Calculated properties

We ran DFT-r2SCAN on Pd7Au (Fm-3m) and found that its volume is 15 Å³/atom.
When BaV4O9 (P2/c) is calculated with r2SCAN+U, the largest atomic moment is 0.78 μB, the magnetisation is 0.00 T and the lead of parallel spins over the best other order is -3 meV per magnetic atom.
We ran DFT-r2SCAN on Pt2CuSn (I4/mmm) and found that its density is 15.33 g/cm³, its energy above competing phases is 43 meV/atom, its cohesive energy is 4.99 eV/atom and its states at Fermi level is 0.25 per eV per atom.
We ran DFT-r2SCAN on the (01-12) surface of Nb4Ru (R-3m) and found that its work function is 3.6 eV.
When Li4Co3Mn(PO4)4 (Pm) is calculated with r2SCAN+U, the density is 3.68 g/cm³ and the energy above competing phases is 2 meV/atom.
We ran G0W0@r2SCAN (with r2SCAN's spin-orbit coupling added) on wolframite-type MgWO4 and found that its calculated excess of the least direct gap over the band gap by G0W0 with spin-orbit coupling is 0.03 eV.
We ran DFT-r2SCAN on Li2Mg2Ag5 (I4/mmm) and found that its net magnetic moment is 0.0 μB/atom.
When the (0001) surface of Bi6VO12 (R-3) is calculated with DFT-r2SCAN (remark: perhaps lowered by a distortion), the surface energy is 0.2 J/m2.
When the (0001) surface of HfCu2 (P6/mmm) is calculated with DFT-r2SCAN, the surface energy is 1.9 J/m2.
When a neutral missing niobium atom in NbNiGe (Pnma) (Nb-rich conditions) is calculated with DFT-r2SCAN, the formation energy is 2.3 eV.
We ran DFT-HSE06 on LuVO4 (C2/m) and found that its volume is 15 Å³/atom. Measurements on LuVO4 (I41/amd) find a volume of 12.80 Å³/atom (298 K, diffraction).
We ran DFT-r2SCAN on the (010) surface of W3NiB3 (Cmcm) (nonmagnetic calculation) and found that its surface energy is 3.5 J/m2.